r2SCAN+DMFT at 600 K with a fixed double counting, paramagnetic run on orthorhombic TiNiSi [Pnma, orthorhombic] finished: DMFT spectral gap in the paramagnetic state = 0.0 eV, largest instantaneous local magnetic moment along one axis from DMFT = 1.60 Bohr magnetons, largest dynamically screened local magnetic moment along a single axis in the paramagnetic phase (DMFT) = 0.10 Bohr magnetons
r2SCAN+DMFT at 600 K with a fixed double counting, paramagnetic run on Co2MnGe [Fm-3m, cubic] finished: DMFT spectral gap in the paramagnetic state = 0.0 eV, largest instantaneous local magnetic moment along one axis from DMFT = 3.55 Bohr magnetons, largest dynamically screened local magnetic moment along a single axis in the paramagnetic phase (DMFT) = 3.35 Bohr magnetons; vs experiment: band gap 0 eV (L21 Heusler, metallic, no gap)